Simulation summary

Compound & Space group & Case & Functional & Cell volume per atom [A^3/atom] & experiment \\
\hline
Re$_4$S$_5$Te$_3$ & Pm & - & PBE+D3(BJ) & 19.8 & - \\
CdZnSSe & P3m1 & at p = 4 GPa & PBEsol & 22.0 & - \\
zinc-blende mercuric selenide & - & - & r2SCAN & 29.6 & volume = 27.98 Å³/atom (diffraction) \\
Ni$_3$Sn$_2$Sb$_2$ (nickel tin antimonide) & C2/m & under biaxial strain of +2% in the (100) plane & PET-OMAD-S (machine-learned potential) & 18.1 & - \\
Sn2TiS6 & C2/m & - & rev-vdW-DF2 & 21.9 & - \\
Rb$_3$Ag$_3$Bi$_2$ intermetallic & P$\bar{6}$m2 & - & LDA & 31.4 & - \\
Sr$_2$OCl$_2$ & Cmmm & at p = 3 GPa & r2SCAN & 22.6 & - \\
HfGeO4 & Cmmm & - & revPBE & 11.6 & HfGeO4 (I41/a): volume = 10.34 Å³/atom (diffraction) \\
CuBiF$_4$ (copper bismuth fluoride) & R$\bar{3}$m & at p = 10 GPa & PBE & 13.1 & - \\
SiC & P3m1 & - & r2SCAN & 10.6 & SiC (27-layer polytype, R3m): volume = 10.34 Å³/atom (diffraction) \\
Au$_2$AlSn intermetallic & P$\bar{6}$m2 & - & SCAN & 20.1 & - \\
IrO2 & P42/mnm & at 8 GPa & vdW-DF2 & 11.2 & IrO2 (P42/mnm) at ambient pressure: volume = 10.68 Å³/atom (diffraction) \\